Cd1 O2 Zn1 in P3m1, manganese on the zinc site (site 2 of 3), 1 in every 9 substituted | PBE0 | theoretical width of the largest electronic gap close to EF: 1.225 eV | theoretical highest occupied to lowest unoccupied eigenvalue gap: 1.225 eV | total magnetic moment per cell: 4.999 μ_B | largest atomic spin magnetic moment: 4.497 μ_B
Al3 In1 O6 in R3, mercury on the aluminum site (site 2 of 3), 1 in every 12 substituted | DFT-PBE | theoretical width of the largest electronic gap close to EF: 2.407 eV | theoretical highest occupied to lowest unoccupied eigenvalue gap: 0.000 eV
Br1 Cl1 Li2 in P4/mmm, neutral lithium self-interstitial, 32-atom supercell | HSE06@PBE | theoretical width of the largest electronic gap close to EF: 4.920 eV | theoretical highest occupied to lowest unoccupied eigenvalue gap: 1.302 eV | total magnetic moment per cell: 1 μ_B | largest atomic spin magnetic moment: 0.058 μ_B
sillimanite (Al2SiO5) in Pnma, neutral aluminum-site vacancy (4-fold site), 32-atom supercell | HSE06@PBE | theoretical width of the largest electronic gap close to EF: 4.345 eV | theoretical highest occupied to lowest unoccupied eigenvalue gap: 1.657 eV | total magnetic moment per cell: 2.999 μ_B | largest atomic spin magnetic moment: 0.469 μ_B [measured: undoped Al2SiO5 (Pnma): band gap = 9.1 eV (single crystal, XPS valence edge plus core-level electron energy loss onset)]